Simulation summary

With CHGNet 0.3.0 (machine-learned potential), we obtain for niobium arsenide (I4₁md, No. 109) (remark: without LO-TO splitting) a highest phonon wavenumber at q = 0 (without LO–TO splitting) of 172 1/cm. Experimentally, it has a highest zone-centre phonon of 268.2 cm⁻¹ (non-centrosymmetric body-centred tetragonal (NbAs type), single crystal, 300 K, polarized micro-Raman).